Calculated properties

Q: What does GFN1-xTB (tight binding) give for wurtzite indium phosphide in P63mc, hexagonal (under 1.5 GPa pressure)?
A: The lowest optical phonon at the zone centre (negative if imaginary) is 43.18 cm⁻¹.

Q: What does MACE-MPA-0+D3(BJ) (machine-learned potential) give for tellurium-I (-0.75% [11-20] uniaxial strain) (remark: doubtful: it relaxed to a cell whose proportions differ from the given one's by over 8%)?
A: The lowest optical phonon at the zone centre (negative if imaginary) is 69.05 cm⁻¹.

Task: estimate the WC result for LaCu2In in Fm-3m, cubic (-4.5% [111] uniaxial strain).
Answer: lowest optical phonon at the zone centre (negative if imaginary) 84.07 cm⁻¹

Q: What does PET-OMAD-S (machine-learned potential) give for InGaSb2N4 in R3m?
A: The lowest optical phonon at the zone centre (negative if imaginary) is 71.66 cm⁻¹.

Task: estimate the PW91 result for wurtzite boron nitride.
Answer: lowest optical phonon at the zone centre (negative if imaginary) 473.7 cm⁻¹, mean electronic relative permittivity 4.601, long-wavelength refractive index (mean over directions) 2.145 and birefringence (extraordinary less ordinary index) 0.037
In the lab, BN (F-43m) shows an electronic permittivity of 4.5. In the lab, BN (hexagonal layered (hBN), P63/mmc) shows a size of the birefringence of 0.9 (single crystal, at 250 nm, optically negative, imaging spectroscopic ellipsometry). In the lab, BN (zincblende, F-43m) shows a refractive index of 2.1.

Task: estimate the GGA-PBE result for SiO2 in P6322 (+2.4% biaxial strain in the (0001) plane).
Answer: lowest optical phonon at the zone centre (negative if imaginary) -45.18 cm⁻¹

Q: What does PBE+D3(BJ) give for ReSSe in R3m, rhombohedral?
A: The lowest optical phonon at the zone centre (negative if imaginary) is 155.9 cm⁻¹.

Task: estimate the GGA-PBE result for CaPbTi2O5Te in Amm2.
Answer: lowest optical phonon at the zone centre (negative if imaginary) 42.51 cm⁻¹

Q: What does GFN1-xTB (tight binding) give for B3SbN2As2 in P3m1?
A: The lowest optical phonon at the zone centre (negative if imaginary) is 48.69 cm⁻¹.

Q: What does GGA-PBEsol give for ilmenite-type lithium niobate (+2.4% biaxial strain in (0001), no Poisson relaxation)?
A: The lowest optical phonon at the zone centre (negative if imaginary) is 122.2 cm⁻¹.

Task: estimate the GGA-PBEsol result for HgZn3S4 in Pm, monoclinic ((010) plane strained biaxially by +3%).
Answer: lowest optical phonon at the zone centre (negative if imaginary) 35.04 cm⁻¹

Q: What does r2SCAN+rVV10 give for 2H-tungsten diselenide ((0001) plane strained biaxially by +3%)?
A: The lowest optical phonon at the zone centre (negative if imaginary) is 20.26 cm⁻¹.

Task: estimate the GGA-PBE result for La2SSe2 in P-6m2, hexagonal ((10-10) plane strained biaxially by +2.4%).
Answer: lowest optical phonon at the zone centre (negative if imaginary) -59.76 cm⁻¹

Task: estimate the revPBE+D3(BJ) result for In2GaSb2P in Cm, monoclinic (remark: doubtful: the pseudopotential, basis or grid may have caused an error).
Answer: lowest optical phonon at the zone centre (negative if imaginary) 14.17 cm⁻¹

Q: What does GGA-PBE give for zinc-blende aluminum nitride (-0.75% [111] uniaxial strain)?
A: The lowest optical phonon at the zone centre (negative if imaginary) is 645.9 cm⁻¹, the mean electronic relative permittivity is 4.574, the long-wavelength refractive index (mean over directions) is 2.139 and the birefringence (extraordinary less ordinary index) is -0.005.
Measurements on unstrained AlN (P63mc) find a refractive index of 2.15 (infrared). Measurements on unstrained AlN (zinc blende, F-43m) find an electronic permittivity of 4.2.

Task: estimate the DFT-LDA result for KCdSb in P4/nmm, tetragonal ((001) plane strained biaxially by -3%) (remark: doubtful: the k-mesh, or the interpolation on it, may be too coarse).
Answer: lowest optical phonon at the zone centre (negative if imaginary) 27.80 cm⁻¹

Task: estimate the PET-OMAD-S (machine-learned potential) result for Pb3Sb in Pm, monoclinic.
Answer: lowest optical phonon at the zone centre (negative if imaginary) 15.58 cm⁻¹

Q: What does GGA-PBEsol give for vacancy-ordered double perovskite cesium tellurium chloride?
A: The lowest optical phonon at the zone centre (negative if imaginary) is 43.34 cm⁻¹, the mean electronic relative permittivity is 3.388, the long-wavelength refractive index (mean over directions) is 1.841 and the birefringence (extraordinary less ordinary index) is 0.000.

Task: estimate the DFT-LDA result for MoAsBr in R3m, rhombohedral (under 1 GPa pressure).
Answer: lowest optical phonon at the zone centre (negative if imaginary) 150.3 cm⁻¹

Task: estimate the SevenNet-0 (machine-learned potential) result for LaYCr2O6 in P4/mmm, tetragonal (remark: not the ground state).
Answer: lowest optical phonon at the zone centre (negative if imaginary) -155.4 cm⁻¹

Q: What does WC give for A-lanthanum oxide (+6.75% shear deformation between [1-100] and [11-20])?
A: The lowest optical phonon at the zone centre (negative if imaginary) is 108.4 cm⁻¹.

Q: What does CHGNet 0.3.0 (machine-learned potential) give for a sheet of Hf2SSe3 (+1.5% biaxial strain in its plane)?
A: The lowest optical phonon at the zone centre (negative if imaginary) is 21.83 cm⁻¹.

Task: estimate the DFT-LDA result for In2PAs in P-4m2.
Answer: lowest optical phonon at the zone centre (negative if imaginary) 56.42 cm⁻¹

Q: What does GGA-PBEsol give for YAlO3 (yttrium orthoaluminate) in R-3c, rhombohedral (+0.5% [0001] uniaxial strain)?
A: The lowest optical phonon at the zone centre (negative if imaginary) is -28.49 cm⁻¹ and the mean electronic relative permittivity is 4.278.
Measurements on unstrained YAlO3 (orthorhombic distorted perovskite (Pbnm), Pnma) find an electronic permittivity of 3.625 (single crystal, along b, 300 K, spectroscopic ellipsometry).

Q: What does GFN1-xTB (tight binding) give for SnCSi14 in P-42m, tetragonal?
A: The lowest optical phonon at the zone centre (negative if imaginary) is 69.94 cm⁻¹.

Q: What does DFT-LDA give for YGaAl2N4 in P3m1, trigonal?
A: The lowest optical phonon at the zone centre (negative if imaginary) is 63.24 cm⁻¹.

Q: What does GGA-PBEsol give for ZrNbCN in P4/mmm, tetragonal (-1.5% strain along the [001] axis, no transverse cell relaxation)?
A: The lowest optical phonon at the zone centre (negative if imaginary) is 207.6 cm⁻¹.

Task: estimate the GGA-PBEsol result for Al4P3As in I-42m, tetragonal ((001) plane strained biaxially by +0.5%).
Answer: lowest optical phonon at the zone centre (negative if imaginary) 120.5 cm⁻¹, mean electronic relative permittivity 8.632 and long-wavelength refractive index (mean over directions) 2.938

Task: estimate the DFT-LDA result for Tl3BiCl6 in Fm-3m, cubic.
Answer: lowest optical phonon at the zone centre (negative if imaginary) -80.49 cm⁻¹

Q: What does GGA-PBE give for SnAl2 in Pnnm, orthorhombic?
A: The lowest optical phonon at the zone centre (negative if imaginary) is -52.14 cm⁻¹.

Task: estimate the PET-OMAD-S (machine-learned potential) result for Al3Nb3N8 in R-3m, rhombohedral.
Answer: lowest optical phonon at the zone centre (negative if imaginary) 75.99 cm⁻¹

Q: What does PBE+D3(BJ) give for Ga2SeS in P63mc, hexagonal ((0001) plane strained biaxially by -0.75%)?
A: The lowest optical phonon at the zone centre (negative if imaginary) is 21.28 cm⁻¹, the mean electronic relative permittivity is 7.156 and the long-wavelength refractive index (mean over directions) is 2.675.
In the lab, unstrained Ga2SeS (alloy, P63/mmc) shows an electronic permittivity of 6.21 (single-oscillator fit of optical refractive index).